Simulation summary

hexagonal trisodium phosphide in P6₃/mmc, (0001) facet, d_slab = 13.2 Å; GGA-PBE; CBM depth below vacuum: 2.19 eV
monoclinic hafnium(IV) oxide in P2₁/c, (001) facet, d_slab = 5.2 Å; LDA; valence band maximum below the vacuum level: 7.48 eV
TiSiO4 in Cmmm, (100) surface, 6.2 Å film; GGA-PBEsol; surface energy γ: 0.58 J/m^2
Ga₆As₂Sb₃P in Cm; MACE-MPA-0+D3(BJ) (machine-learned potential); G_Hill: 31.76 GPa; Young's modulus (Voigt–Reuss–Hill average): 81.87 GPa; maximum zone-centre vibrational frequency of the computational cell: 325.4 cm-1; mixing energy relative to Ga₃AsSb₂ and Ga₃AsP₂ in the Cmc21 structure: 23.28 meV atom⁻¹
InGaAl₂As₂Sb₂ in Fmm2; PET-OMAD-S (machine-learned potential); incompressibility: 54 GPa
rhombohedral aluminium trifluoride, neutral hydrogen interstitial (Hᵢ), Al-rich limit, 32-atom supercell; PET-OMat-S (machine-learned potential); ΔEf: 2.61 eV
MgZnO₂ in P3m1, substitutional aluminum impurity at the zinc site (Al_Zn) (site 2 of 2), 1 in every 8 substituted; GGA-PBEsol; computed largest gap near EF: 1.583 eV; computed energy separation between the highest filled and lowest empty states: 0.000 eV; vs experimental value: Mg0.5Zn0.5O (alloy): band gap 4.5 eV (film, metastable solid solution)
Al₂Cu, (110)-cut slab, roughly 8 Å in thickness, outermost Al sites occupied by In; GGA-PBEsol (remark: doubtful); density of states N(E) averaged over approximately EF ± 0.2 eV: 0.435 states/eV per atom
Bi₂Te₂Se in R3m, isolated sheet, 1-layer; PBE+D3(BJ) (remark: doubtful); CBM depth below vacuum: 4.74 eV
G-phase V₆Ni₁₆Si₇; MACE-MPA-0 (machine-learned potential); formation energy: -0.46 eV atom⁻¹
PtNiGe₂ in P2₁/m, (010) facet, d_slab = 5.4 Å; GGA-PBE (remark: doubtful: it includes the strain energy of another functional's geometry); surface energy γ: 1.25 J/m^2
In₃GaAs₄ in P1, neutral antisite arsenic on the indium sublattice (As_In) (site 1 of 3), 32 atoms per supercell, pure elements as reference; r²SCAN (remark: doubtful: it includes the strain energy of another functional's geometry); ΔEf: 2.02 eV
Pb3SSeTe in I4mm, (100) surface, 6.5 Å film; GGA-PBE; valence band maximum below the vacuum level: 4.38 eV
Ga₂AlP₃ in I4̄m2, (100) facet, d_slab = 3.9 Å; GGA-PBEsol; average nearest-neighbor distance: 2.285 angstrom; vertical distance between the film's topmost and bottommost nuclei: 3.409 angstrom; minimum atomic pair distance r_min: 2.277 angstrom
SnSi₂Ge₃ in P3m1; LDA; density of states N(E) averaged over approximately EF ± 0.4 eV: 0.077 states/eV per atom
3C-aluminium nitride; revPBE; computed Eg (direct): 4.152 eV; vs experimental value: AlN (F-43m): smallest direct gap 5.93 eV (film, spectroscopic ellipsometry)
TiZrCN in R3m, substitutional hafnium impurity at the zirconium site (Hf_Zr), 1 in every 7 substituted; r2SCAN+rVV10; density of states N(E) averaged over approximately EF ± 0.4 eV: 0.286 states/eV per atom
WRe₂S₆, isolated sheet; GGA-PBEsol (remark: doubtful); density of states N(E) averaged over approximately EF ± 0.4 eV: 0.718 states/eV per atom
YTaO4 in P21, (100) surface, 10.3 Å film; HSE06@PBE; computed energy gap: 4.89 eV; vs experimental value: bulk YTaO4 (phase not stated): optical gap 5.0 eV (luminescence excitation spectrum)
CsCl-type RuSi in Pm-3m, neutral H interstitial, 32-atom cell, Si-rich; MACE-MPA-0 (machine-learned potential); ΔEf: 1.36 eV
fluorite-type CoSi2 in Fm-3m, (111) surface, 18.6 Å film; GGA-PBE; work function: 5.10 eV; vs experimental value: CoSi2 (Fm-3m): work function 4.77 eV (photoemission in ultrahigh vacuum)
WMo₂ in I4/mmm, (110) facet, d_slab = 4.4 Å; GGA-PBEsol; work function: 4.54 eV
La2Ni5Cu5 in Amm2; GGA-PBE; density of states N(E) averaged over approximately EF ± 0.4 eV: 0.562 states/eV per atom
Pb₂SSe in R3m; TPSS; computed energy gap: 0.20 eV; vs experimental value: PbS0.5Se0.5 (alloy, Fm-3m): band gap 0.33 eV (300 K)